Relaxed structures from a DFT study of Re on Si's site in ZrSiO4 (I41/amd)

They can include metastable forms and reference structures, such as a clean host or a free molecule. Learned potentials proposed many of the starting structures, and made any amorphous part.

A periodic cell (O168ReSi41Zr42, charge -2, atomic moments summing to 2.6 μB), relaxed in r2SCAN:
252
Lattice="-13.2452 0 5.988 -6.6226 -13.2452 0 3.3113 3.3113 14.9701" pbc="T T T"
O -4.516 -8.253 0.326
Si -3.31 -4.924 0.758
O -6.464 -12.896 1.045
O -6.558 -10.31 1.107
O -3.309 -6.157 1.822
O -3.305 -3.707 1.828
Si -6.623 -4.969 2.243
Zr -3.281 -1.528 2.252
Re -7.1 -11.593 2.543
O -7.844 -8.275 2.681
O -5.392 -8.26 2.686
O -1.193 -1.852 2.666
O -5.416 -1.712 2.65
O -8.545 -12.69 2.764
O -7.843 -4.966 3.317
O -5.406 -4.952 3.318
O -12.098 -11.536 3.361
Si -6.617 -8.268 3.748
Zr -9.93 -4.973 3.741
Zr -3.309 -4.938 3.729
Si -6.613 -1.662 3.742
Zr -10.001 -11.618 3.75
O -9.939 -9.491 4.159
O -9.937 -7.058 4.168
O -3.311 -7.035 4.176
O -9.919 -2.882 4.159
O -3.309 -2.889 4.188
O -3.551 -0.472 4.218
O -13.266 -9.488 4.825
O -13.237 -7.055 4.813
O -6.624 -7.031 4.808
O -6.624 -2.875 4.824
O 0 -0.462 4.804
O -6.615 -0.441 4.816
O -6.606 -9.438 4.872
Zr -13.261 -11.588 5.248
Zr -6.533 -11.56 5.23
Si -9.936 -8.28 5.236
Zr -6.617 -4.961 5.239
Si -9.927 -1.665 5.234
Zr -13.241 -4.964 5.25
Si -3.365 -1.683 5.261
O -17.751 -11.559 5.643
O -8.727 -11.619 5.594
O -15.338 -11.593 5.678
O -11.182 -11.579 5.706
O -11.143 -4.971 5.659
O -8.709 -4.963 5.666
O -4.532 -4.96 5.677
O -2.086 -4.968 5.674
O -15.329 -8.258 6.313
O -11.155 -8.285 6.311
O -8.72 -8.264 6.313
O -4.521 -8.263 6.328
O -11.136 -1.698 6.305
O -8.71 -1.651 6.308
O -2.114 -1.643 6.302
O -4.552 -1.721 6.368
Si -16.565 -11.574 6.75
Si -9.909 -11.597 6.712
Zr -13.25 -8.282 6.738
Zr -6.624 -8.272 6.739
Si -9.929 -4.963 6.738
Si -3.308 -4.967 6.741
Zr -6.636 -1.653 6.747
Zr -13.237 -1.628 6.714
O -13.213 -3.781 7.136
O -13.258 -10.368 7.17
O -6.636 -10.347 7.199
O -13.242 -6.204 7.168
O -6.623 -6.18 7.165
O -6.634 -3.744 7.172
O -6.63 0.432 7.171
O -0.004 0.423 7.184
O -9.89 -10.376 7.792
O -16.534 -10.346 7.808
O -9.935 -6.186 7.807
O -3.311 -6.185 7.819
O -3.299 -3.753 7.82
O -9.922 -3.749 7.816
O -9.943 0.443 7.81
O -3.293 0.433 7.8
Si -13.249 -11.59 8.239
Zr -16.562 -8.262 8.241
Zr -9.937 -8.283 8.222
Si -13.239 -4.972 8.229
Si -6.626 -4.965 8.239
Zr -3.316 -1.657 8.237
Zr -9.944 -1.641 8.234
Si 0.004 1.655 8.234
Zr -3.318 -8.274 8.253
O -14.464 -8.268 8.662
O -12.026 -8.287 8.659
O -7.853 -8.263 8.666
O -5.406 -8.269 8.666
O -12.002 -1.675 8.67
O -7.846 -1.656 8.666
O -5.407 -1.652 8.68
O -1.224 -1.663 8.656
O -14.455 -11.588 9.319
O -12.013 -11.589 9.294
O -14.455 -4.971 9.308
O -12.022 -4.972 9.306
O -7.843 -4.972 9.313
O -5.404 -4.962 9.307
O -1.212 1.647 9.316
O 1.23 1.653 9.302
O -18.577 -11.472 9.402
Zr -16.59 -11.571 9.749
Si -13.246 -8.277 9.732
Si -6.629 -8.276 9.733
Zr -9.938 -4.962 9.73
Zr -3.309 -4.967 9.736
Si -13.236 -1.692 9.725
Si -6.631 -1.654 9.741
Si -0.003 -1.658 9.727
Zr -3.303 1.653 9.717
O -9.949 -9.502 10.139
O -9.954 -7.058 10.145
O -16.53 -9.471 10.168
O -3.325 -7.057 10.173
O -9.93 -2.877 10.168
O -3.307 -2.873 10.157
O -9.925 -0.434 10.164
O -3.314 -0.436 10.155
O -13.243 -9.495 10.806
O -6.625 -9.5 10.796
O -13.241 -7.059 10.806
O -6.625 -7.055 10.802
O -13.213 -2.892 10.827
O -6.633 -2.876 10.81
O -6.622 -0.436 10.813
O -0.003 -0.439 10.8
Zr -13.237 -11.587 11.222
Si -16.551 -8.254 11.236
Si -9.948 -8.282 11.211
Zr -13.248 -4.966 11.229
Zr -6.621 -4.967 11.233
Si -9.932 -1.651 11.233
Si -3.31 -1.654 11.231
Zr 0.002 1.656 11.223
Si -3.328 -8.276 11.257
O -2.089 -4.959 11.646
O -4.53 -4.947 11.64
O -2.09 1.639 11.649
O 2.092 1.638 11.629
O -4.524 1.662 11.644
O -17.708 -11.589 11.711
O -15.283 -11.581 11.689
O -11.155 -4.964 11.651
O -8.715 -4.975 11.657
O -15.333 -8.26 12.312
O -11.163 -8.282 12.292
O -8.724 -8.285 12.266
O -4.552 -8.275 12.321
O -8.711 -1.653 12.307
O -4.532 -1.661 12.298
O -11.148 -1.646 12.312
O -2.087 -1.648 12.299
Zr -13.253 -8.278 12.73
Zr -6.627 -8.274 12.727
Si -9.939 -4.966 12.724
Si -3.312 -4.966 12.718
Zr -6.621 -1.652 12.732
Zr -13.255 -1.643 12.71
Zr 0.005 -1.649 12.728
Si -3.309 1.649 12.723
Si -9.87 1.66 12.76
O -6.67 -10.371 13.142
O -6.593 -6.174 13.135
O 0.052 0.44 13.139
O -13.224 -10.364 13.159
O -13.243 -6.184 13.153
O -13.247 -3.743 13.158
O -6.628 -3.743 13.154
O -6.601 0.434 13.158
O -16.516 -10.361 13.828
O -9.921 -10.371 13.789
O -9.962 -6.185 13.793
O -3.32 -6.189 13.769
O -9.932 -3.747 13.797
O -3.307 -3.741 13.782
O -9.888 0.435 13.826
O -3.333 0.426 13.787
Zr -9.957 -8.28 14.205
Si -13.245 -4.964 14.225
Si -6.621 -4.969 14.222
Zr -9.935 -1.657 14.225
Zr -3.308 -1.663 14.232
Si -6.604 1.657 14.225
Si -0.008 1.656 14.219
Zr -3.308 -8.303 14.309
O -12.045 -8.265 14.644
O -7.89 -8.129 14.55
O -12.024 -1.659 14.649
O -5.405 -1.669 14.645
O -1.214 -1.632 14.644
O -5.464 -8.366 14.704
O -14.478 -8.273 14.655
O -7.842 -1.662 14.651
O -14.464 -4.971 15.296
O -12.026 -4.964 15.299
O -7.848 -4.983 15.287
O -5.412 -4.969 15.3
O -1.245 1.547 15.25
O -7.826 1.656 15.295
O -5.391 1.654 15.302
O 1.199 1.745 15.302
Si -13.258 -8.275 15.726
Si -6.755 -8.311 15.703
Zr -9.932 -4.975 15.72
Zr -3.301 -5.003 15.705
Si -6.621 -1.668 15.721
Zr -3.29 1.649 15.726
Zr -9.923 1.655 15.727
O -9.992 -9.493 16.135
O -9.953 -7.059 16.144
O -9.93 -2.883 16.145
O -3.303 -2.872 16.143
O -9.937 -0.446 16.145
O -3.335 -0.442 16.137
O -16.57 -9.496 16.166
O -7.235 -9.548 16.612
O -13.258 -9.5 16.789
O -13.256 -7.053 16.793
O -6.646 -7.096 16.79
O -13.248 -2.876 16.788
O -6.626 -2.887 16.793
O -6.618 -0.445 16.789
Si -9.969 -8.28 17.217
Zr -13.245 -4.966 17.221
Zr -6.615 -4.99 17.217
Si -9.932 -1.664 17.218
Zr -6.609 1.654 17.213
O -11.151 -4.962 17.641
O -8.715 -4.974 17.64
O -8.708 1.621 17.623
O -4.533 1.657 17.652
O -15.342 -8.275 18.296
O -11.192 -8.283 18.287
O -11.154 -1.669 18.286
O -8.711 -1.659 18.287
Zr -13.266 -8.276 18.727
Si -9.932 -4.966 18.715
Si -9.934 1.637 18.69
O -13.235 -6.17 19.138
O -13.24 -3.737 19.135
O -6.631 2.869 19.135
O -9.934 2.869 19.719
O -9.948 0.423 19.765
Si -13.237 -4.952 20.213
O -12.025 -1.642 20.637

A periodic cell (O168ReSi41Zr42, atomic moments summing to 2.8 μB), relaxed in r2SCAN:
252
Lattice="-13.2452 0 5.988 -6.6226 -13.2452 0 3.3113 3.3113 14.9701" pbc="T T T"
O -4.533 -8.264 0.307
Si -3.309 -4.966 0.748
O -6.624 -12.843 0.863
O -6.626 -10.333 0.857
O -9.877 -12.801 1.836
O -3.317 -6.189 1.818
O -3.302 -3.744 1.819
Re -6.632 -11.585 2.244
Si -6.62 -4.96 2.243
Zr -3.297 -1.647 2.248
O -7.835 -8.337 2.654
O -5.414 -8.334 2.654
O -5.389 -1.646 2.676
O -1.208 -1.599 2.656
O -12.035 -11.589 3.324
O -7.839 -4.965 3.315
O -5.399 -4.96 3.312
O -7.884 -11.591 3.631
Si -6.624 -8.303 3.742
Zr -9.93 -4.972 3.741
Zr -3.311 -4.965 3.737
Si -6.612 -1.653 3.745
Zr -9.972 -11.588 3.812
O -9.948 -9.499 4.186
O -9.92 -7.064 4.167
O -3.328 -7.06 4.163
O -9.92 -2.881 4.163
O -3.295 -2.87 4.165
O -3.324 -0.432 4.184
O -13.25 -9.508 4.819
O -13.245 -7.074 4.814
O -6.625 -7.057 4.789
O -6.618 -2.875 4.813
O -6.623 -0.435 4.82
O -6.626 -9.484 4.864
O 0 -0.45 4.865
Si -9.937 -8.275 5.249
Zr -13.243 -4.994 5.238
Zr -6.624 -4.968 5.23
Si -9.928 -1.657 5.231
Si -3.311 -1.657 5.247
Zr -13.272 -11.593 5.252
Zr -6.629 -11.59 5.382
O -17.77 -11.59 5.612
O -15.347 -11.591 5.69
O -11.19 -11.585 5.691
O -11.153 -4.972 5.662
O -8.715 -4.966 5.662
O -4.533 -4.959 5.655
O -2.092 -4.961 5.654
O -8.75 -11.583 5.78
O -15.343 -8.294 6.313
O -11.16 -8.27 6.318
O -8.722 -8.275 6.326
O -4.531 -8.278 6.319
O -11.152 -1.669 6.296
O -4.535 -1.66 6.314
O -2.096 -1.652 6.324
O -8.716 -1.641 6.312
Si -16.593 -11.589 6.737
Zr -13.25 -8.286 6.74
Zr -6.628 -8.269 6.737
Si -9.935 -4.962 6.735
Si -3.312 -4.961 6.725
Zr -13.24 -1.689 6.675
Zr -6.625 -1.658 6.739
Si -9.99 -11.582 6.791
O -6.63 -6.184 7.147
O -13.253 -10.372 7.172
O -6.631 -10.359 7.215
O -13.249 -6.198 7.161
O -13.243 -3.758 7.16
O -6.634 -3.745 7.153
O -6.63 0.434 7.172
O -0.006 0.428 7.216
O -16.624 -10.378 7.822
O -9.937 -6.179 7.811
O -3.31 -6.181 7.792
O -9.941 -3.739 7.804
O -3.314 -3.742 7.799
O -10 0.445 7.823
O -9.991 -10.359 7.854
O -3.368 0.439 7.851
Si -13.25 -11.592 8.243
Zr -16.568 -8.285 8.231
Zr -9.94 -8.268 8.246
Zr -3.31 -8.275 8.224
Si -13.246 -4.977 8.231
Si -6.631 -4.965 8.223
Zr -9.941 -1.647 8.232
Zr -3.315 -1.649 8.241
Si -0.003 1.657 8.276
O -12.033 -1.598 8.643
O -14.476 -8.286 8.66
O -12.034 -8.274 8.662
O -7.847 -8.268 8.66
O -5.405 -8.27 8.657
O -5.412 -1.658 8.658
O -1.219 -1.661 8.661
O -7.852 -1.65 8.659
O -14.471 -11.59 9.31
O -12.037 -11.588 9.323
O -14.467 -4.974 9.299
O -12.027 -4.973 9.302
O -7.848 -4.964 9.297
O -5.409 -4.968 9.287
O -1.23 1.656 9.331
O 1.229 1.658 9.32
O -18.621 -11.591 9.615
Si -13.255 -8.279 9.732
Si -6.625 -8.276 9.729
Zr -9.936 -4.96 9.729
Zr -3.311 -4.951 9.7
Si -6.63 -1.652 9.73
Si 0.002 -1.656 9.731
Si -13.243 -1.63 9.732
Zr -16.533 -11.59 9.794
Zr -9.943 -11.581 9.757
O -3.311 -7.045 10.126
O -3.314 -2.859 10.14
O -16.549 -9.499 10.168
O -9.932 -9.487 10.172
O -9.936 -7.05 10.16
O -9.949 -2.87 10.152
O -9.922 -0.434 10.169
O -3.31 -0.426 10.166
O -13.249 -9.497 10.807
O -6.629 -9.496 10.801
O -13.253 -7.057 10.8
O -6.631 -7.055 10.799
O -13.244 -2.876 10.778
O -6.633 -2.873 10.799
O -6.625 -0.434 10.804
O 0 -0.438 10.805
Si -16.56 -8.274 11.23
Si -9.935 -8.266 11.236
Si -3.315 -8.272 11.181
Zr -13.244 -4.964 11.219
Zr -6.626 -4.964 11.214
Si -9.934 -1.658 11.235
Si -3.31 -1.651 11.227
Zr -6.608 1.656 11.234
Zr 0.004 1.654 11.234
O -8.717 -4.962 11.646
O -4.535 -4.91 11.605
O -2.086 -4.911 11.605
O -15.309 -11.595 11.671
O -11.154 -4.964 11.65
O -4.524 1.664 11.665
O -2.087 1.664 11.665
O -17.75 -11.596 11.763
O -4.542 -8.271 12.243
O -15.337 -8.269 12.299
O -11.154 -8.268 12.306
O -8.715 -8.267 12.31
O -11.149 -1.658 12.312
O -8.711 -1.664 12.303
O -4.529 -1.651 12.298
O -2.089 -1.654 12.298
Zr -13.243 -8.275 12.725
Zr -6.632 -8.275 12.722
Si -9.933 -4.969 12.722
Si -3.311 -4.914 12.667
Zr -13.244 -1.663 12.728
Zr -6.621 -1.658 12.724
Zr 0.003 -1.658 12.722
Si -3.303 1.666 12.735
Si -9.885 1.651 12.77
O -6.615 -10.372 13.142
O -13.237 -6.185 13.14
O -6.622 -6.183 13.135
O -13.239 -3.748 13.137
O -6.627 -3.747 13.142
O -0.001 0.433 13.15
O -13.229 -10.37 13.154
O -6.606 0.434 13.153
O -3.311 -6.155 13.678
O -16.501 -10.369 13.826
O -9.926 -10.361 13.806
O -9.929 -6.188 13.796
O -9.927 -3.753 13.797
O -3.31 -3.717 13.772
O -9.878 0.426 13.833
O -3.302 0.445 13.802
Zr -3.315 -8.277 14.077
Zr -9.932 -8.273 14.231
Si -13.237 -4.967 14.211
Si -6.624 -4.968 14.213
Zr -9.928 -1.669 14.23
Zr -3.307 -1.636 14.219
Si -6.603 1.654 14.224
Si 0.005 1.656 14.217
O -14.461 -8.273 14.641
O -12.022 -8.276 14.647
O -5.418 -8.278 14.597
O -12.022 -1.664 14.649
O -7.833 -1.672 14.648
O -5.395 -1.66 14.646
O -1.217 -1.651 14.646
O -7.844 -8.276 14.672
O -14.459 -4.964 15.275
O -12.02 -4.965 15.287
O -7.836 -4.984 15.295
O -5.4 -4.955 15.277
O 1.228 1.641 15.281
O -7.817 1.652 15.298
O -5.383 1.652 15.296
O -1.208 1.671 15.298
Zr -3.312 -4.933 15.649
Si -13.244 -8.278 15.715
Si -6.598 -8.278 15.719
Zr -9.929 -4.974 15.717
Si -6.613 -1.666 15.719
Zr -9.915 1.639 15.719
Zr -3.298 1.662 15.727
O -16.558 -9.504 16.127
O -9.926 -2.894 16.144
O -3.309 -2.867 16.14
O -9.929 -0.461 16.143
O -3.305 -0.427 16.145
O -9.938 -9.497 16.154
O -9.94 -7.06 16.15
O -13.238 -9.499 16.785
O -13.241 -7.057 16.785
O -6.565 -7.068 16.808
O -13.239 -2.875 16.791
O -6.609 -2.887 16.791
O -6.612 -0.447 16.791
Si -9.942 -8.278 17.223
Zr -13.24 -4.965 17.203
Zr -6.614 -4.977 17.217
Si -9.929 -1.675 17.217
Zr -6.607 1.649 17.208
O -11.148 -4.975 17.637
O -8.706 -4.983 17.644
O -11.149 1.597 17.612
O -8.7 1.597 17.607
O -4.518 1.656 17.641
O -15.331 -8.272 18.23
O -11.162 -8.279 18.296
O -11.149 -1.674 18.288
O -8.708 -1.679 18.287
Zr -13.246 -8.279 18.706
Si -9.931 -4.981 18.711
Si -9.925 1.6 18.67
O -13.247 -6.184 19.124
O -13.236 -3.747 19.132
O -6.62 2.87 19.124
O -9.925 2.844 19.675
O -9.924 0.401 19.768
Si -13.243 -4.968 20.2
O -12.022 -1.661 20.634

A periodic cell (O168ReSi41Zr42, charge +2, atomic moments summing to 0.9 μB), relaxed in r2SCAN with forces of up to 0.13 eV/Å left:
252
Lattice="-13.2452 0 5.988 -6.6226 -13.2452 0 3.3113 3.3113 14.9701" pbc="T T T"
O -4.546 -8.277 0.316
Si -3.309 -4.967 0.746
O -6.466 -12.894 1.071
O -6.795 -10.284 1.065
O -9.895 -12.794 1.845
O -3.321 -6.188 1.818
O -3.297 -3.746 1.82
Re -6.625 -11.587 2.244
Zr -3.311 -1.66 2.248
Si -6.62 -4.916 2.254
O -5.42 -8.316 2.646
O -7.84 -8.291 2.668
O -5.395 -1.634 2.679
O -1.204 -1.619 2.651
O -12.077 -11.59 3.324
O -7.839 -4.953 3.32
O -5.399 -4.949 3.317
O -7.926 -11.421 3.425
Si -6.622 -8.29 3.746
Zr -9.933 -4.965 3.743
Zr -3.31 -4.965 3.746
Si -6.621 -1.647 3.747
Zr -10.077 -11.586 3.774
O -9.956 -9.507 4.172
O -9.932 -7.065 4.163
O -3.329 -7.069 4.156
O -9.926 -2.872 4.166
O -3.296 -2.862 4.16
O -3.308 -0.421 4.176
O -13.255 -9.52 4.813
O -6.585 -9.542 4.796
O -13.249 -7.088 4.813
O -6.617 -7.072 4.814
O -6.619 -2.87 4.815
O -6.629 -0.428 4.82
O -0.037 -0.393 4.798
Si -9.935 -8.281 5.241
Zr -13.245 -5.021 5.221
Zr -6.623 -4.963 5.237
Si -9.933 -1.654 5.239
Si -3.304 -1.65 5.244
Zr -13.296 -11.598 5.262
Zr -6.621 -11.591 5.412
O -17.839 -11.552 5.684
O -15.376 -11.584 5.669
O -11.182 -11.59 5.679
O -8.731 -11.593 5.684
O -11.158 -4.974 5.664
O -8.716 -4.969 5.662
O -4.531 -4.96 5.657
O -2.093 -4.961 5.656
O -15.35 -8.301 6.317
O -11.154 -8.282 6.313
O -8.704 -8.294 6.301
O -4.538 -8.286 6.308
O -11.159 -1.677 6.309
O -4.529 -1.652 6.308
O -8.717 -1.648 6.316
O -2.085 -1.646 6.315
Si -16.592 -11.588 6.739
Zr -13.245 -8.3 6.736
Zr -6.622 -8.254 6.747
Si -9.936 -4.972 6.735
Si -3.311 -4.961 6.73
Zr -13.238 -1.804 6.71
Zr -6.618 -1.662 6.739
Si -9.952 -11.589 6.753
O -13.248 -10.382 7.166
O -6.621 -10.375 7.197
O -13.249 -6.224 7.159
O -6.625 -6.182 7.156
O -13.245 -3.802 7.163
O -6.627 -3.749 7.155
O -6.625 0.431 7.166
O 0.006 0.441 7.198
O -16.611 -10.385 7.833
O -9.94 -10.367 7.815
O -9.933 -6.191 7.806
O -3.313 -6.183 7.796
O -9.941 -3.75 7.806
O -3.31 -3.741 7.804
O -9.959 0.438 7.813
O -3.32 0.436 7.816
Si -13.205 -11.599 8.236
Zr -16.556 -8.273 8.231
Zr -9.937 -8.278 8.235
Zr -3.311 -8.276 8.211
Si -13.245 -5.02 8.242
Si -6.625 -4.963 8.233
Zr -9.925 -1.666 8.236
Zr -3.31 -1.65 8.236
Si 0.011 1.656 8.285
O -14.472 -8.3 8.662
O -12.031 -8.291 8.656
O -7.842 -8.274 8.653
O -5.408 -8.274 8.653
O -7.841 -1.653 8.659
O -5.403 -1.654 8.655
O -1.213 -1.656 8.657
O -12.029 -1.645 8.658
O -14.424 -11.592 9.31
O -11.999 -11.592 9.313
O -14.467 -4.987 9.304
O -12.026 -4.985 9.307
O -7.844 -4.964 9.303
O -5.405 -4.963 9.301
O -1.213 1.654 9.331
O 1.237 1.656 9.328
O -18.57 -11.757 9.413
Zr -9.916 -11.584 9.738
Si -13.247 -8.29 9.733
Si -6.625 -8.277 9.729
Zr -9.931 -4.968 9.731
Zr -3.312 -4.954 9.717
Si -6.619 -1.652 9.732
Si 0.005 -1.655 9.735
Si -13.246 -1.646 9.737
Zr -16.418 -11.594 9.767
O -3.315 -7.049 10.125
O -16.561 -9.512 10.159
O -9.932 -9.494 10.157
O -9.939 -7.057 10.152
O -9.939 -2.871 10.152
O -3.311 -2.865 10.15
O -9.913 -0.43 10.16
O -3.305 -0.426 10.155
O -13.244 -9.508 10.806
O -6.626 -9.495 10.805
O -13.249 -7.066 10.799
O -6.629 -7.059 10.804
O -13.25 -2.864 10.803
O -6.622 -2.871 10.803
O -6.62 -0.429 10.803
O 0.008 -0.436 10.808
Si -16.563 -8.282 11.224
Si -9.941 -8.273 11.226
Si -3.322 -8.275 11.169
Zr -13.243 -4.975 11.226
Zr -6.62 -4.962 11.224
Si -9.933 -1.656 11.23
Si -3.307 -1.646 11.223
Zr 0.016 1.653 11.246
Zr -6.574 1.653 11.251
O -11.153 -4.964 11.649
O -8.712 -4.968 11.649
O -4.532 -4.949 11.64
O -2.09 -4.948 11.638
O -17.756 -11.59 11.675
O -15.307 -11.594 11.664
O 2.102 1.637 11.652
O -4.507 1.667 11.658
O -2.073 1.67 11.661
O -15.34 -8.278 12.289
O -11.155 -8.274 12.303
O -8.72 -8.27 12.3
O -4.534 -8.274 12.259
O -8.715 -1.659 12.302
O -11.163 -1.639 12.291
O -4.526 -1.637 12.299
O -2.089 -1.641 12.299
Zr -13.248 -8.28 12.723
Zr -6.652 -8.28 12.712
Si -9.932 -4.964 12.72
Si -3.31 -4.942 12.703
Zr -13.246 -1.681 12.737
Zr -6.622 -1.659 12.725
Zr 0.003 -1.658 12.724
Si -9.909 1.653 12.741
Si -3.288 1.68 12.73
O -13.244 -6.187 13.14
O -13.244 -3.753 13.145
O -6.622 -3.75 13.145
O -13.226 -10.372 13.153
O -6.605 -10.364 13.153
O -6.605 -6.198 13.157
O -6.6 0.436 13.153
O 0.009 0.437 13.159
O -16.535 -10.371 13.799
O -9.919 -10.351 13.803
O -9.929 -6.183 13.795
O -3.308 -6.166 13.769
O -9.934 -3.745 13.792
O -3.308 -3.717 13.783
O -9.913 0.432 13.806
O -3.296 0.462 13.801
Zr -3.325 -8.277 14.046
Zr -9.94 -8.265 14.222
Si -13.245 -4.973 14.219
Si -6.621 -4.967 14.218
Zr -9.927 -1.659 14.221
Zr -3.307 -1.603 14.203
Si -6.606 1.655 14.227
Si 0.013 1.661 14.224
O -14.467 -8.279 14.636
O -12.026 -8.275 14.647
O -7.83 -8.282 14.646
O -12.024 -1.66 14.644
O -7.834 -1.66 14.645
O -5.391 -1.653 14.647
O -1.22 -1.648 14.647
O -5.363 -8.315 14.665
O -14.465 -4.967 15.287
O -12.026 -4.969 15.291
O -7.836 -4.97 15.296
O -5.395 -4.946 15.287
O -7.827 1.651 15.297
O -5.389 1.66 15.301
O -1.201 1.674 15.305
O 1.24 1.655 15.292
Si -13.252 -8.279 15.712
Si -6.615 -8.28 15.716
Zr -9.936 -4.965 15.71
Zr -3.316 -4.819 15.685
Si -6.614 -1.654 15.717
Zr -9.915 1.644 15.719
Zr -3.304 1.681 15.722
O -16.559 -9.505 16.119
O -9.945 -9.488 16.147
O -9.947 -7.053 16.144
O -9.93 -2.885 16.138
O -3.308 -2.823 16.144
O -9.927 -0.446 16.144
O -3.305 -0.399 16.145
O -13.251 -9.495 16.791
O -13.255 -7.062 16.789
O -6.612 -7.062 16.793
O -13.244 -2.875 16.794
O -6.61 -2.875 16.791
O -6.617 -0.437 16.793
Si -9.979 -8.27 17.209
Zr -13.249 -4.964 17.209
Zr -6.631 -4.958 17.214
Si -9.931 -1.667 17.211
Zr -6.615 1.654 17.216
O -11.159 -4.98 17.636
O -8.716 -4.983 17.639
O -8.704 1.639 17.636
O -4.527 1.669 17.645
O -15.355 -8.277 18.247
O -11.184 -8.277 18.293
O -11.147 -1.675 18.288
O -8.712 -1.678 18.286
Zr -13.252 -8.274 18.698
Si -9.94 -4.992 18.706
Si -9.924 1.632 18.702
O -13.262 -6.194 19.134
O -13.244 -3.749 19.14
O -6.642 2.888 19.149
O -9.924 0.405 19.777
O -9.932 2.857 19.765
Si -13.252 -4.973 20.205
O -12.019 -1.664 20.636
